{"compound": "SnO2", "space_group": "P42/nmc", "method": "optB86b-vdW", "calculated band gap [eV]": 0.85, "expt.": "SnO2 (P42/mnm): band gap = 3.6 eV (n-type)"}
{"compound": "CsRb2InBrCl3", "space_group": "Pm", "method": "r²SCAN", "mean high-frequency relative permittivity": 2.739, "mean long-wavelength refractive index": 1.655}
{"compound": "HfZrAu2", "space_group": "P4mm", "method": "optB88-vdW", "D(E) averaged from about 0.2 eV below to about 0.2 eV above EF [states/eV per atom]": 0.517, "average electron speed at the Fermi level [10⁵ m/s]": 4.727}
{"compound": "triclinic RbCs3As4H4", "space_group": "No. 1", "method": "HSE06", "D_calc [g cm⁻³]": 3.664, "⟨dNN⟩ [Å]": 2.048, "length of lattice vector a [Å]": 6.777, "b-axis lattice constant [Å]": 7.615, "lattice constant c [Å]": 7.629, "average distance from Cs to its 3 nearest neighbors [Å]": 3.098}
{"compound": "ferroelectric lithium tantalate", "space_group": "No. 161", "system": "-3% uniaxial deformation along [0001]", "method": "r²SCAN", "length of lattice vector a [Å]": 5.183, "lattice constant c [Å]": 13.39, "D_calc [g cm⁻³]": 7.546, "⟨dNN⟩ [Å]": 1.938, "distance from tantalum to the closest atom in its first coordination shell [Å]": 1.913, "maximum first-shell bond length around tantalum [Å]": 2.053, "expt.": "unstrained LiTaO3 (ferroelectric rhombohedral R3c): a = 5.154, c = 13.776 Å (300 K, hexagonal setting, neutron powder diffraction); unstrained LiTaO3 (trigonal, R3c): density = 7.45 g/cm³ (single crystal, 298 K)"}
{"compound": "MnNi2", "space_group": "Fd-3m", "method": "HSEsol", "remark": "not the ground state", "volume per atom [Å3/atom]": 12.1}
{"compound": "tetragonal Ga2Mg4BaSi", "space_group": "No. 123", "method": "PET-OMAD-S (machine-learned potential)", "ΔEf [eV atom⁻¹]": -0.26}
{"compound": "L10 FeNi", "space_group": "No. 123", "system": "strained +1.2% in shear between [001] and [100]", "method": "PBEsol+DMFT", "largest long-lived d-shell local moment in the paramagnetic state [μ_B]": 2.235, "instantaneous d-shell moment (maximum over sites) [μ_B]": 2.587}